First-principles data

Crystal & Symmetry & Case & expt. & Method & Remark & Result \\
\hline
NiAu$_6$Cu$_5$ & Immm & (001) facet, slab thickness = 17.9 Å & - & DFT-HSE06 & - & DOS within ~0.2 eV of E$_F$ 0.253 states/eV per atom \\
Sr2CaAg2 & P4/mbm & neutral Ag-on-Ca antisite, 30-atom cell, from the pure elements & - & SevenNet-0 (machine-learned potential) & - & formation energy 0.02 eV \\
Ca$_2$PtAl$_3$ & P6$_3$/mmc & neutral B at an interstitial site (B$_\text{i}$), 36-atom supercell & - & DFT-r2SCAN & - & largest displacement magnitude among host-lattice atoms 0.339 angstrom \\
Y6AsSe5 & C2/m & (010) surface, 18.1 Å film & - & DFT-PBEsol & - & E$_{surf}$ 0.95 J m-2 \\
V$_2$SiO$_5$ & I4$_1$/amd & - & - & DFT-PBEsol & doubtful: the moment doesn't fit the electron count, so bands are partly filled on this k-mesh & DOS within ~0.4 eV of E$_F$ 0.609 states/eV per atom; spin polarization near the Fermi level 77.62 %; largest on-site spin moment 1.388 μ_B \\
Ti$_3$Pd$_3$Ge$_2$Si & P$\bar{6}$2m & - & - & DFT (LDA) & doubtful: the average over energy may be far from the value at the Fermi level itself, and can even change the other way & DOS within ~0.4 eV of E$_F$ 0.676 states/eV per atom \\
CsCl2 & C2/m & - & - & WC & doubtful: it includes the strain energy of another functional's geometry & E$_f$ -1.43 eV per atom \\
ordered GaTe$_{0.5}$S$_{0.5}$ & P6$_3$mc & atomically thin sheet, 1-layer & - & rVV10 & - & theoretical band gap 0.76 eV \\
CsBH4 & F-43m & (001) surface, 10.8 Å film & - & DFT-r2SCAN & - & EA 0.69 eV \\
SrNiO3 & Pnma & (001) surface, 10.7 Å film & - & DFT-PBEsol & - & DOS within ~0.2 eV of E$_F$ 0.654 states/eV per atom \\
Ba3Sr3S2Te2Se2 & P2/m & - & - & LDA (VWN) & - & average electron effective mass 0.39 mₑ \\
Mg3Pb3P2TeO14 & P321 & N substituting for O (site 3 of 3), 1 in 28 & - & DFT-HSE06 & - & a 8.484 angstrom; c 5.223 angstrom; ⟨d$_{NN}$⟩ at the dopant site 1.661 angstrom; per-atom volume change ΔV/V$_0$ 1.357 % \\
CsMg$_3$CdAs$_3$ & Pmm2 & neutral As antisite on the Mg site (As$_\text{Mg}$) (site 1 of 3), 32-atom supercell & - & SCAN & - & total spin moment per cell 1 μ_B; largest on-site spin moment 0.230 μ_B \\
Ga$_5$AlAs$_4$Sb$_2$ & Pmm2 & In atom occupying a Ga lattice site (In$_\text{Ga}$) (site 2 of 5), 1-in-10 replacement & - & DFT (LDA) & - & theoretical E$_{LUMO}$ − E$_{HOMO}$ 0.026 eV \\
Cd$_4$HgZnTe$_6$ & Cm & - & - & DFT-r2SCAN & - & a 17.02 angstrom; b 4.576 angstrom; c 10.93 angstrom \\
TiRu3Al2 & Cmmm & (010) surface, 12.7 Å film & - & OFR2 & - & DOS within ~0.2 eV of E$_F$ 0.802 states/eV per atom \\
Rb$_3$K$_2$CuP$_2$ & R$\bar{3}$m & - & - & optB88-vdW & - & volume per atom 30.8 Å3/atom \\
C15 EuPt$_2$ & - & - & net moment 2.33 μB/atom (by magnetisation measurements, on a single crystal) & vdW-DF-cx+U+SOC & - & net spin moment 2.35 μ_B/atom \\
Sc$_2$MnGe$_2$ & P4/mbm & - & - & DFT-r2SCAN & not the ground state & a 6.736 angstrom; c 4.026 angstrom; ρ 5.275 g/cm³; average nearest-neighbor distance ⟨d$_{NN}$⟩ 2.645 angstrom; shortest interatomic distance 2.567 angstrom \\
SrCu$_2$SiS$_4$ & I$\bar{4}$2m & - & - & PET-OMat-S (machine-learned potential) & without LO-TO splitting & highest Γ-point phonon frequency 500 cm-1 \\
Hf$_6$ZrTi$_2$ & P6/mmm & (10$\bar{1}$0) facet, slab thickness = 8.4 Å & - & DFT-r2SCAN & - & E$_{surf}$ 2.11 J m-2 \\
NaAgZnSnS$_4$ & I$\bar{4}$ & - & - & DFT (LDA) & - & average electron effective mass 0.17 mₑ \\
stannite Cu2HgGeS4 & I-42m & Ni substituting for Hg, 1 in 4 & - & GAM & doubtful: the moment doesn't fit the electron count, so bands are partly filled on this k-mesh & total spin moment per cell 1.779 μ_B; largest on-site spin moment 0.991 μ_B \\
Ti$_2$NbB$_4$ & Immm & Ta atom occupying a Nb lattice site (Ta$_\text{Nb}$), 1-in-5 replacement & - & SevenNet-0 (machine-learned potential) & - & substitution energy -0.07 eV \\